AlMg2N5Si2 [#4] by r²SCAN -> volume 10.6 Å³/atom
potassium metagallate [#19] by r²SCAN -> volume 15.0 Å³/atom; vs measured: KGaO2 (Pbca): volume = 15.07 Å³/atom (diffraction)
Ag2MnO2 [R-3m] by r²SCAN -> volume 13.2 Å³/atom
Ge2LiN3 [#36] by GGA-PBE -> volume 11.4 Å³/atom
Ba2Cu6S5 [#115] by r²SCAN -> volume 20.9 Å³/atom
hexagonal silver oxide by GGA-PBE -> volume 14.7 Å³/atom; vs measured: Ag2O (Pn-3m): volume = 17.50 Å³/atom (diffraction)
Ag2Cs2F5 [#123] by r2SCAN+rVV10 -> volume 19.2 Å³/atom
CdV2O4 [I41/a] by r2SCAN+U -> volume 11.8 Å³/atom; vs measured: CdV2O4 (Fd-3m): volume = 11.74 Å³/atom (diffraction)
cobalt(II,III) oxide [#82] by r2SCAN+U+rVV10 -> volume 13.0 Å³/atom; vs measured: Co3O4 (Fd-3m): volume = 9.43 Å³/atom (301 K, diffraction)
IrVO4 [Cmcm] by r2SCAN+U -> volume 12.3 Å³/atom
BiF4Tl [#141] by r²SCAN -> volume 17.4 Å³/atom
TaW4C5 [Amm2] by r2SCAN+rVV10 -> volume 10.6 Å³/atom
lithium orthotantalate [#15] by r²SCAN -> volume 9.3 Å³/atom; vs measured: Li3TaO4 (P2/c): volume = 9.40 Å³/atom (diffraction)
Al2Au2U [#129] by r²SCAN -> volume 19.9 Å³/atom
manganese(IV) oxyhydroxide [#1] by r2SCAN+rVV10 -> volume 8.1 Å³/atom
Ni2YZn2 [#139] by r²SCAN -> volume 15.8 Å³/atom
LiV2F5 [Imm2] by r2SCAN+U -> volume 11.6 Å³/atom
platinum hydride [#216] by r²SCAN -> volume 9.7 Å³/atom
Co4GaMn [#65] by r²SCAN -> volume 11.7 Å³/atom
tungsten carbide [#194], non-spin-polarized by r²SCAN -> volume 10.3 Å³/atom; vs measured: WC (P-6m2): volume = 10.38 Å³/atom (diffraction)
Fe3Ge2NiSi2Y2 [#5] by r²SCAN -> volume 15.9 Å³/atom
F8IrRb [#5] by r²SCAN -> volume 15.7 Å³/atom
Al2LaPd2 [#139] by r²SCAN -> volume 19.9 Å³/atom
HHfNO [#62] by r2SCAN+D4 -> volume 10.4 Å³/atom
LiCuS [Fddd] by r²SCAN -> volume 16.7 Å³/atom
CsFeO6Si2 [#43] by GGA-PBE -> volume 18.4 Å³/atom
Cr2GePt [#123] by GGA-PBE -> volume 14.4 Å³/atom
BaCl2I2Pb [#115] by HSE06+D3 -> volume 36.7 Å³/atom
lead bismuth oxybromide [#129] by r2SCAN+rVV10 -> volume 20.6 Å³/atom
sodium fluoride [#194] by r²SCAN -> volume 12.2 Å³/atom; vs measured: NaF (Fm-3m): volume = 12.49 Å³/atom (341 K, diffraction)
bismuth telluroiodide [#160] by r2SCAN+rVV10 -> volume 38.9 Å³/atom
F5GeK [#194] by GGA-PBE -> volume 32.0 Å³/atom